formula	space group	system	functional	result	measured
rhombohedral B₂O₆RhY	R3̄, #148	temperature: 300	r2SCAN meta-GGA	lattice thermal conductivity κ_L in the c direction at 300 K from the phonon BTE with the r2SCAN functional 12.32 W/(m·K); r2SCAN-calculated κ_ph/CLTE at T = 300 K 4.26 MW/m	-
rhombohedral AlAuO₂	R3̄m, #166	temperature: 300	r2SCAN meta-GGA	lattice thermal conductivity κ_L in the c direction at 300 K from the phonon BTE with the r2SCAN functional 34.83 W/(m·K)	-
tetragonal FeGa₃	P4₂/mnm, #136	temperature: 300	r2SCAN meta-GGA	lattice thermal conductivity κ_L in the c direction at 300 K from the phonon BTE with the r2SCAN functional 5.87 W/(m·K)	thermal conductivity 3.2 W/(m K) (300 K, less the electrons' part, lattice part)
orthorhombic Ge₂Li₂O₅	Imm2, #44	temperature: 300	r2SCAN meta-GGA	lattice thermal conductivity κ_L in the c direction at 300 K from the phonon BTE with the r2SCAN functional 8.33 W/(m·K)	-
tetragonal GaLiO₂	I4̄2d, #122	temperature: 300	r2SCAN meta-GGA	lattice thermal conductivity κ_L in the c direction at 300 K from the phonon BTE with the r2SCAN functional 32.27 W/(m·K)	GaLiO2 (Pna21): thermal conductivity 17 W/(m K) (single crystal, 295 K, 3-omega)
scheelite-type O₄SiZr	-	temperature: 300	r2SCAN meta-GGA	lattice thermal conductivity κ_L in the c direction at 300 K from the phonon BTE with the r2SCAN functional 12.33 W/(m·K)	O4SiZr (zircon, I41/amd): thermal conductivity 4.05 W/(m K) (single crystal, along c, 311 K, natural mineral, high vacuum apparatus)
orthorhombic AlO₄W	Immm, #71	temperature: 300	r2SCAN meta-GGA	lattice thermal conductivity κ_L in the c direction at 300 K from the phonon BTE with the r2SCAN functional 31.45 W/(m·K)	-
monoclinic AlBi₄Cs₄Ga	P2₁/m, #11	temperature: 300	r2SCAN meta-GGA	lattice thermal conductivity κ_L in the c direction at 300 K from the phonon BTE with the r2SCAN functional 0.35 W/(m·K)	-